Simulation summary

WC run on FeCo8Ni (P3m1) finished: total magnetic moment per atom = 1.53 μ_B/atom
r2SCAN+D3(BJ) run on AlB7N8 (P-6m2), under an applied pressure of 2 GPa finished: calculated E_g = 2.70 eV
GGA-PBE run on BaSrFeBiO6 (F-43m) (remark: not the ground state) finished: maximum spin magnetic moment on a single atom = 2.712 Bohr magnetons
GGA-PBE run on BaTiO3 (Pm-3m) finished: volume per atom = 13.1 Å³/atom [experimental value: volume = 13.14 Å³/atom (298 K, diffraction)]
SCAN run on Se (P3121) finished: calculated lowest direct bandgap = 0.718 eV [experimental value: smallest direct gap = 1.95 eV (at an unstated temperature)]
GGA-PBE run on RuIrSi2 (P21) finished: volume per atom = 13.5 Å³/atom
PET-OMat-S (machine-learned potential) run on Pb3CGe2 (P3m1) finished: elastic stiffness c44 = 18.05 GPa
r²SCAN run on TaRe2S5Se, atomically thin sheet, uniaxial strain of -1.2% in the sheet plane, transverse to the shortest primitive vector (remark: doubtful) finished: work function = 4.65 eV
MACE-MPA-0+D3(BJ) (machine-learned potential) run on Cs2BaPbCl6 (P4/mmm) finished: ΔH_f = -2.09 eV/atom
MACE-MPA-0 (machine-learned potential) run on alpha-HGaO2, uniaxial [010] strain of -0.75% finished: volume per atom = 8.5 Å³/atom [experimental value: unstrained HGaO2 (Pnma): volume = 8.21 Å³/atom (303 K, diffraction)]
GGA-PBE run on MgZnO2 (R-3m), (0001)-plane biaxial strain: +0.75% finished: lowest Γ-point phonon frequency excluding acoustic modes (imaginary reported as negative) = 146.5 cm^-1
PET-OMat-S (machine-learned potential) run on TiW4 (R-3m) finished: ΔH_f = -0.09 eV/atom
GFN1-xTB (tight binding) run on TiSi3C4 (P3m1) finished: elastic stiffness c13 = 97.74 GPa, elastic stiffness c33 = 336.7 GPa, elastic stiffness c44 = 61.61 GPa
revPBE run on Fe4AsP (P4mm) finished: density of states N(E) averaged over approximately E_F ± 0.4 eV = 0.966 states/eV per atom, maximum spin magnetic moment on a single atom = 2.393 Bohr magnetons
GGA-PBE run on CoCuSbP (P3m1), (11-20)-plane biaxial strain: -1% finished: density of states N(E) averaged over approximately E_F ± 0.2 eV = 0.532 states/eV per atom, mean carrier speed at the Fermi energy = 4.982 10⁵ m/s, energy relative to the unstrained structure = 1.468 meV per atom, ⟨σ_∥⟩ (tension positive) = -1.441 GPa
DFT-LDA run on HfSnO4 (Cmmm) finished: effective mass of electrons = 0.33 m_e